Simulation summary

Q: What does r²SCAN give for NpNi2Si2 (I4/mmm) (+1.5% (110) biaxial strain)?
A: The magnetic moment is 0.10 μB per atom.

Q: What does BEEF-vdW give for Pt5Ga3 (Pbam)?
A: The volume is 15.5 Å³ per atom.
In the lab, Pt5Ga3 (Cmmm) shows a volume of 14.74 Å³/atom (diffraction).